First-principles data

crystal  symmetry  case  method  remark  result  measured
orthorhombic Au3PS4  Pmn2_1, No. 31  -  MACE-MPA-0 (machine-learned potential)  doubtful: it relaxed to a cell whose proportions differ from the given one's by over 8%  frequency of the lowest Γ-point optical mode (negative values denote imaginary frequencies) -28.70 cm-1  -
orthorhombic Cs2Ag2TiS4  C222, No. 21  -  LDA  -  frequency of the lowest Γ-point optical mode (negative values denote imaginary frequencies) 32.26 cm-1  -
trigonal GaAlNP  P3m1, No. 156  -  GGA-PBEsol  -  frequency of the lowest Γ-point optical mode (negative values denote imaginary frequencies) 66.00 cm-1  -
rhombohedral GeSe2  R-3m, No. 166  on the lattice of PtSe2  rVV10  -  frequency of the lowest Γ-point optical mode (negative values denote imaginary frequencies) 92.07 cm-1  -
hcp Ru  P6_3/mmc, No. 194  +2% uniaxial strain along [1-100], other dimensions held  EAM (force field)  -  frequency of the lowest Γ-point optical mode (negative values denote imaginary frequencies) 169.0 cm-1  -
trigonal Y2Se3  P-3m1, No. 164  -  LDA  -  frequency of the lowest Γ-point optical mode (negative values denote imaginary frequencies) 79.25 cm-1  -
rhombohedral NiPtF6  R-3, No. 148  -0.75% biaxial strain in the (10-10) plane  SevenNet-0 (machine-learned potential)  -  frequency of the lowest Γ-point optical mode (negative values denote imaginary frequencies) 130.1 cm-1  -
1T-TaS2  -  +2.4% biaxial strain in the (0001) plane  rVV10  -  frequency of the lowest Γ-point optical mode (negative values denote imaginary frequencies) 184.0 cm-1  -
monoclinic CsSnFBr2  P2_1/m, No. 11  at 1.5 GPa  HSE  -  frequency of the lowest Γ-point optical mode (negative values denote imaginary frequencies) 19.34 cm-1  -
Ti2Sn  P63/mmc  at 8 GPa  HSE  -  frequency of the lowest Γ-point optical mode (negative values denote imaginary frequencies) 98.52 cm-1  -
1T-SnSe2  -  +0.75% uniaxial strain along [1-100]  r2SCAN+D3(BJ)  -  frequency of the lowest Γ-point optical mode (negative values denote imaginary frequencies) 122.4 cm-1; mean phonon thermal conductivity κ_ph at a temperature of 300 K 6.847 W/mK; lattice contribution to the thermal conductivity normal to the c axis at room temperature 9.425 W/mK; average lattice thermal conductivity of the isotopically pure crystal at room temperature 6.972 W/mK  unstrained SnSe2 (P-3m1): thermal conductivity = 0.9 W/(m K) (single crystal, along c, 300 K, laser flash), thermal conductivity = 6.9 W/(m K) (single crystal, in the basal plane, 300 K, laser flash)
orthorhombic Ta3Ru4Cu  Pmmm, No. 47  +1.5% uniaxial strain along [001]  GGA-PBEsol  -  frequency of the lowest Γ-point optical mode (negative values denote imaginary frequencies) 75.46 cm-1  -
monoclinic Li2MgSnS4  P2/m, No. 10  on the lattice of Li2MgSnSe4  r²SCAN  -  frequency of the lowest Γ-point optical mode (negative values denote imaginary frequencies) -90.30 cm-1  -
tetragonal ScPt2Zn  I4/mmm, No. 139  -0.75% uniaxial strain along [100]  GGA-PBEsol  -  frequency of the lowest Γ-point optical mode (negative values denote imaginary frequencies) 103.3 cm-1  -
trigonal SrRu2O6  P-31m, No. 162  +2.25% shear strain between [1-100] and [0001]  PET-OMAD-S (machine-learned potential)  -  frequency of the lowest Γ-point optical mode (negative values denote imaginary frequencies) 118.2 cm-1  -
In3AlP4  I-42m  -0.8% biaxial strain in the (100) plane  GGA-PBEsol  -  frequency of the lowest Γ-point optical mode (negative values denote imaginary frequencies) 70.93 cm-1  -
tetragonal Li3Zn  I4/mmm, No. 139  -  r²SCAN  -  frequency of the lowest Γ-point optical mode (negative values denote imaginary frequencies) 168.9 cm-1  -
LiYPdGe  F-43m  -  GGA-PBEsol  -  frequency of the lowest Γ-point optical mode (negative values denote imaginary frequencies) 137.4 cm-1; birefringence (n_e − n_o) 0.000  -
orthorhombic Y2Ir2Cu  Immm, No. 71  -3% uniaxial strain along [010]  GGA-PBEsol  -  frequency of the lowest Γ-point optical mode (negative values denote imaginary frequencies) 87.18 cm-1  -
tetragonal ZnAl2Se4  I-42m, No. 121  -  GGA-PBEsol  -  frequency of the lowest Γ-point optical mode (negative values denote imaginary frequencies) 84.85 cm-1  -
cubic Hf4N  Pm-3m, No. 221  -1.5% uniaxial strain along [001]  HSE03  -  frequency of the lowest Γ-point optical mode (negative values denote imaginary frequencies) 90.68 cm-1  -
Ca2ZnAsSb  Cmc21  -  r²SCAN  -  frequency of the lowest Γ-point optical mode (negative values denote imaginary frequencies) 60.71 cm-1  -
trigonal GaAl2BP4  P3m1, No. 156  -  LDA  -  frequency of the lowest Γ-point optical mode (negative values denote imaginary frequencies) 71.94 cm-1  -
tetragonal Au4Al3  I4/mmm, No. 139  -  PET-OMat-S (machine-learned potential)  -  frequency of the lowest Γ-point optical mode (negative values denote imaginary frequencies) 30.88 cm-1  -
monoclinic MgZn2CdTe4  Pm, No. 6  -  revPBE0  -  frequency of the lowest Γ-point optical mode (negative values denote imaginary frequencies) 40.19 cm-1  -
monoclinic CoTe5  P2/m, No. 10  at 3 GPa  GGA-PBEsol  -  frequency of the lowest Γ-point optical mode (negative values denote imaginary frequencies) -55.29 cm-1  -
orthorhombic MgVO3  Cmcm, No. 63  +1.6% biaxial strain in the (100) plane  r²SCAN  -  frequency of the lowest Γ-point optical mode (negative values denote imaginary frequencies) 104.3 cm-1  -
trigonal CsRbLiInH6  P3m1, No. 156  -  r²SCAN  -  frequency of the lowest Γ-point optical mode (negative values denote imaginary frequencies) 44.63 cm-1; orientationally averaged electronic relative permittivity ε_r,∞ 3.290; orientationally averaged refractive index in the long-wavelength limit 1.814; birefringence (n_e − n_o) 0.059  -
tetragonal Ca2SeF2  I4/mmm, No. 139  -  LDA  -  frequency of the lowest Γ-point optical mode (negative values denote imaginary frequencies) 105.9 cm-1  -
cubic ZnTe  -  +6.75% shear strain between [001] and [110]  GGA-PBEsol  -  frequency of the lowest Γ-point optical mode (negative values denote imaginary frequencies) 174.6 cm-1  -
orthorhombic SnPtSe4  Imma, No. 74  -  GGA-PBEsol  -  frequency of the lowest Γ-point optical mode (negative values denote imaginary frequencies) 53.59 cm-1; mean phonon thermal conductivity κ_ph at a temperature of 300 K 7.909 W/mK; average lattice thermal conductivity of the isotopically pure crystal at room temperature 8.095 W/mK  -
trigonal ScInW2O8  P-3m1, No. 164  at 4 GPa  GGA-PBEsol  -  frequency of the lowest Γ-point optical mode (negative values denote imaginary frequencies) -50.32 cm-1; orientationally averaged electronic relative permittivity ε_r,∞ 3.988; orientationally averaged refractive index in the long-wavelength limit 1.997; birefringence (n_e − n_o) -0.116  -